Calculated properties

Calculations on Mg2CdZn3O6 (space group P3m1) (-1.2% biaxial strain in the (11-20) plane) with DFT-PBEsol yield a volume of 10 Å³ per atom. With DFT-PBE, we obtain for a two-dimensional crystal of GdYBr6 (-1% biaxial strain in its plane) a largest spin moment on one atom of 6.767 μB, an energy relative to the unstrained cell of 0.865 meV/atom and a mean in-plane stress, positive in tension of -0.211 N/m. Calculations on YAlO3 (space group R-3) (+0.5% biaxial strain in the (0001) plane) with PET-OMAD-S (machine-learned potential) yield an energy relative to the unstrained cell of 0.744 meV/atom and a mean in-plane stress, positive in tension of 2.087 GPa. Calculations on SnSi2Ge3 (space group Imm2) with DFT-PBE yield a volume of 24 Å³ per atom. Calculations on Ba2SrTi3O9 (space group Cmmm) (at 12 GPa) with PBE+U yield a mean electron mass of 0.61 electron masses. Calculations on RbLaS2 (space group R-3m) (+2.4% biaxial strain in the (10-10) plane) with DFT-r2SCAN yield a lowest optical phonon at the zone centre (negative if imaginary) of 60.67 cm⁻¹, a mean electronic relative permittivity of 4.237 and a long-wavelength refractive index (mean over directions) of 2.058. Calculations on Sr2ZrPbO6 (space group P4mm) (on the lattice of Sr2ZrTiO6) with DFT-PBE yield a theoretical band gap of 1.4 eV. Calculations on CdS (space group P63mc) (on the lattice of CdSe) with rVV10 yield a theoretical smallest direct gap of 0.493 eV. In the lab, unstrained CdS (P63mc) shows a band gap of 2.4 eV (295 K). With DFT-PBEsol, we obtain for a two-dimensional crystal of CoClBr (remark: doubtful) a work function of 5.7 eV. Calculations on Ti3GeO8 (space group Cmmm) with MACE-MPA-0+D3(BJ) (machine-learned potential) yield an energy of formation of -2.9 eV per atom. Calculations on TaNbRu6 (space group P4/mmm) (+2.4% shear strain between [001] and [110]) with TPSS yield a theoretical band gap of 0.0 eV. Calculations on PdPtSbNa (space group P3m1) with PET-MAD-S 1.6 (machine-learned potential) (remark: without LO-TO splitting) yield a top optical phonon of 224 cm⁻¹. Calculations on Lu4PdGe8 (space group Pmm2) (at 5 GPa) with DFT-PBEsol yield a theoretical band gap of 0.0 eV. With DFT (LDA), we obtain for BaMo2As2 (space group I4/mmm) a density of states within about 0.2 eV of the Fermi level of 0.696 states/eV per atom. With GFN1-xTB (tight binding), we obtain for GaAlPAs (space group R3m) (+0.5% biaxial strain in the (11-20) plane) an energy relative to the unstrained cell of 0.458 meV/atom and a mean in-plane stress, positive in tension of 0.632 GPa. Calculations on MnFePtPd (space group Pmmm) (at 10 GPa) with DFT-PBE yield a net moment of 0.0 μB per atom. Calculations on TaGeSi (space group I4mm) (on the lattice of MoGeSi) with DFT-PBE yield a mean distance to the nearest neighbour of 2.669 Å and a mean distance from the Ta site to its 10 nearest neighbours of 2.684 Å. With PBE+D3(BJ), we obtain for BiSbS2 (space group P3m1) an energy of formation of -0.3 eV per atom. Calculations on Sc4InN5 (space group R-3m) with MACE-MPA-0 (machine-learned potential) yield an elastic constant C44 of 110.0 GPa, a Poisson's ratio (Hill average) of 0.218, a longitudinal speed of sound in a polycrystal of 8.298 km/s, a transverse speed of sound in a polycrystal of 4.984 km/s and an elastic Debye temperature of 720.8 K. With PET-MAD-S 1.6 (machine-learned potential), we obtain for rock salt MgO (+3% uniaxial strain along [111], other dimensions held) an energy relative to the unstrained cell of 9.575 meV/atom and a uniaxial stress, positive in tension of 10.80 GPa. With WC, we obtain for face-centered cubic Ag (at 12 GPa) a theoretical band gap of 0.0 eV. In the lab, Ag (Fm-3m) at ambient pressure shows a band gap of 0 eV (a metal, no gap). With DFT-PBEsol, we obtain for GaBP2 (space group P-4m2) (remark: doubtful: the gap is so narrow that the bands may be inverted) a mean electron mass of 0.25 electron masses. With SCAN, we obtain for GaInO3 (space group R-3c) a mean electron mass of 0.20 electron masses. With DFT-PBE, we obtain for Pb2Pd3Ge (space group R-3m) a density of 11.35 g/cm³, a mean distance to the nearest neighbour of 2.747 Å, a lattice constant a of 5.812 Å, a lattice constant c of 12.10 Å and a mean distance from the Pb site to its 16 nearest neighbours of 3.279 Å. With PET-MAD-S 1.6+D3(BJ) (machine-learned potential), we obtain for wurtzite GaP a bulk modulus of 83 GPa. In the lab, GaP (F-43m) shows a bulk modulus of 89.3 GPa. Calculations on CdHgZnTe3 (space group P3m1) with PBE+D3(BJ) yield a theoretical band gap of 0.3 eV. With r2SCAN+rVV10, we obtain for BP (space group P63/mmc) a shear modulus (Hill average) of 50.09 GPa, a Young's modulus (Hill average) of 122.2 GPa, an elastic constant C11 of 420.6 GPa, an elastic constant C12 of 110.3 GPa, an elastic constant C13 of -1.11 GPa and an elastic constant C33 of 27.26 GPa. Experiment gives BP (F-43m) a shear modulus of 136 GPa and a Young's modulus of 362 GPa (polycrystal, nanoindentation). Calculations on In4PAs2Sb (space group Amm2) (+2.25% shear strain between [001] and [100]) with DFT-PBEsol yield a mean distance to the nearest neighbour of 2.615 Å, a shortest distance from As to its first shell of neighbours of 2.611 Å and a longest distance from As to its first shell of neighbours of 2.691 Å. Calculations on KBa2V3O10 (space group P4/mmm) with DFT-r2SCAN yield a largest spin moment on one atom of 0.000 μB. With DFT-PBE, we obtain for Sn2Ge2SeTe3 (space group Cm) (-1.6% uniaxial strain along [001]) a lattice constant a of 7.756 Å, a lattice constant b of 4.335 Å, a lattice constant c of 14.28 Å, a density of 5.963 g/cm³, a mean distance to the nearest neighbour of 2.845 Å and a shortest distance from Te to its first shell of neighbours of 2.873 Å. With revPBE, we obtain for a two-dimensional crystal of Bi2InSb3Te9 (remark: doubtful) an electron affinity of 4.3 eV. With SevenNet-l3i5 (machine-learned potential), we obtain for AgCu2Al2 (space group R3m) a bulk modulus of 114 GPa.